DFT (r2SCAN) predicts that the point defect Zr$_{Co}$ in cubic Laves phase NbCo$_2$ (25% Zr doping) has a lattice constant a of 7.027 Å, a mean distance from the doped site to its 6 nearest neighbours of 2.437 Å and a change in volume per atom of 16.46 %.
DFT (r2SCAN) gives the point defect Ga$_{Si}$ in trigonal Sc$_3$CuZn$_3$Si$_2$ [P31m, #157] (1 out of 6) a lattice constant a of 6.461 Å, a lattice constant c of 4.047 Å, a mean distance from the doped site to its 9 nearest neighbours of 2.716 Å and a change in volume per atom of 0.631 %.
DFT (r2SCAN) predicts that hexagonal PtAg$_3$ [P$\bar{6}$m2, #187] has a lattice constant a of 2.828 Å and a lattice constant c of 9.563 Å.
DFT (r2SCAN) gives the point defect Fe$_{Co}$ in tetragonal Ru$_3$CoAl$_4$ [P4/mmm, #123] (1 out of 4) a lattice constant a of 2.950 Å, a lattice constant c of 11.79 Å, a mean distance from the doped site to its 8 nearest neighbours of 2.503 Å and a change in volume per atom of 0.025 %.
DFT (r2SCAN) predicts that monoclinic ordered Ga$_{0.625}$Al$_{0.375}$As$_{0.875}$Sb$_{0.125}$ [Pm, #6] has a lattice constant a of 7.016 Å, a lattice constant b of 4.055 Å and a lattice constant c of 13.44 Å.
DFT-PBEsol predicts that Ti2Mn2Rh2GaAl [P-4m2] has a lattice constant a of 4.202 Å and a lattice constant c of 5.946 Å.
DFT (r2SCAN) gives the point defect Cu$_{Fe}$ (next to 8 Fe) in rhombohedral Fe$_5$Co$_3$ [R$\bar{3}$m, #166] (1 out of 20) a lattice constant a of 4.014 Å, a lattice constant c of 19.66 Å, a mean distance from the doped site to its 8 nearest neighbours of 2.472 Å and a change in volume per atom of 0.334 %.
DFT (r2SCAN) gives the point defect Sb$_{Cd}$ (next to 4 Se) in trigonal Cd$_3$Se$_2$Te [P31m, #157] (1 out of 18) a lattice constant a of 7.724 Å, a lattice constant c of 7.308 Å, a mean distance from the doped site to its 4 nearest neighbours of 2.929 Å and a change in volume per atom of 1.666 %.
DFT-PBEsol predicts that A15 trimolybdenum silicide has a lattice constant a of 4.862 Å. In experiments on it, a = 4.89 Å.
DFT-PBEsol predicts that monoclinic NiFe$_2$Se$_4$ [C2/m, #12] has a lattice constant a of 12.05 Å, a lattice constant b of 3.473 Å, a lattice constant c of 5.845 Å, a density of 7.441 g/cm³, a mean distance to the nearest neighbour of 2.358 Å and a β of the conventional cell of 117.4 °. Measurements on NiFe2Se4 (C2/m) find b = 3.54 Å (X-ray diffraction, on the paper's own axes).
DFT (r2SCAN) gives monoclinic PtPd$_2$Ag$_6$ [C2/m, #12] a lattice constant a of 8.981 Å, a lattice constant b of 4.051 Å, a lattice constant c of 8.552 Å, a density of 11.87 g/cm³, a mean distance to the nearest neighbour of 2.831 Å and a β of the conventional cell of 108.3 °.
DFT (r2SCAN) predicts that the point defect Bi$_{Te}$ in orthorhombic Ag$_2$CdSiSe$_2$Te$_2$ [Fmm2, #42] (1 out of 8) has a lattice constant a of 8.352 Å, a lattice constant b of 8.807 Å, a lattice constant c of 12.44 Å, a mean distance from the doped site to its 4 nearest neighbours of 2.790 Å and a change in volume per atom of 0.078 %.
DFT (r2SCAN) predicts that vanadium on the tungsten site in tetragonal Rh$_2$WO$_6$ [P4$_2$/mnm, #136] (1 out of 4) has a lattice constant a of 4.593 Å, a lattice constant c of 9.070 Å, a mean distance from the doped site to its 6 nearest neighbours of 1.904 Å and a change in volume per atom of -1.382 %.
DFT (r2SCAN) gives the point defect S$_{N}$ (next to 4 Hf and 2 Zr) in tetragonal ordered Hf$_{0.2}$Zr$_{0.6}$Ti$_{0.2}$N [I4mm, #107] (1 out of 25) a lattice constant a of 3.218 Å, a lattice constant c of 22.72 Å, a mean distance from the doped site to its 6 nearest neighbours of 2.463 Å and a change in volume per atom of 2.027 %.
DFT (r2SCAN) predicts that the point defect Sb$_{Te}$ in cubic Rb$_3$TeF [Pm$\bar{3}$m, #221] (1 out of 7) has a lattice constant a of 5.535 Å, a mean distance from the doped site to its 12 nearest neighbours of 3.941 Å and a change in volume per atom of 0.658 %.
DFT (r2SCAN) predicts that monoclinic Cd$_2$HgAsI$_3$ [Pm, #6] has a lattice constant a of 7.518 Å, a lattice constant b of 4.606 Å and a lattice constant c of 7.877 Å.
DFT (r2SCAN) gives orthorhombic ordered Hg$_{0.4}$Zn$_{0.6}$Se$_{0.8}$Te$_{0.2}$ [Imm2, #44] a lattice constant a of 4.188 Å, a lattice constant b of 4.207 Å, a lattice constant c of 30.02 Å, a density of 6.535 g/cm³, a mean distance to the nearest neighbour of 2.551 Å and a shortest distance between two atoms of 2.474 Å.
DFT (r2SCAN) predicts that Ca substituting for Mg in KMgAgSe2 [C2/m] (1 in 6) has a lattice constant a of 6.466 Å, a lattice constant b of 14.40 Å, a lattice constant c of 6.089 Å, a mean distance from the doped site to its 4 nearest neighbours of 2.845 Å and a change in volume per atom of 2.193 %.
DFT (r2SCAN) gives the point defect Al$_{Mg}$ (site 2 of 2) in triclinic ordered Mg$_{0.4}$Cd$_{0.4}$Hg$_{0.2}$S [P1, #1] (1 out of 6) a lattice constant a of 4.106 Å, a lattice constant b of 5.807 Å, a lattice constant c of 10.84 Å, a mean distance from the doped site to its 4 nearest neighbours of 2.286 Å and a change in volume per atom of 0.286 %.
DFT (r2SCAN) predicts that RhNi2Te6 [P-31m] has a lattice constant a of 6.773 Å, a lattice constant c of 5.477 Å, a density of 7.524 g/cm³, a mean distance to the nearest neighbour of 2.588 Å and a shortest distance between two atoms of 2.580 Å.
DFT (r2SCAN) gives the point defect Ga$_{In}$ in trigonal Hf$_3$Rh$_2$In$_3$ [P31m, #157] (1 out of 18) a lattice constant a of 7.408 Å, a lattice constant c of 3.278 Å, a mean distance from the doped site to its 12 nearest neighbours of 3.050 Å and a change in volume per atom of -0.524 %.
DFT-PBEsol predicts that a (100)-oriented film of Rh$_3$Sn$_4$ (around 12 Å in thickness) has a lattice constant a of 4.080 Å, a lattice constant b of 5.365 Å, a mean distance to the nearest neighbour of 2.625 Å and a height between the outermost atoms of 11.12 Å.
DFT (r2SCAN) gives the point defect Ga$_{As}$ in cubic Ni$_2$As [Fm$\bar{3}$m, #225] (25% Ga doping) a lattice constant a of 5.416 Å, a mean distance from the doped site to its 8 nearest neighbours of 2.368 Å and a change in volume per atom of -0.242 %.
DFT-PBEsol predicts that a (110) film of AuCu2Zn (about 9 Å thick ({101} on the underlying tetragonal axes)) has a lattice constant a of 4.456 Å, a lattice constant b of 5.514 Å, a mean distance to the nearest neighbour of 2.587 Å and a height between the outermost atoms of 6.827 Å.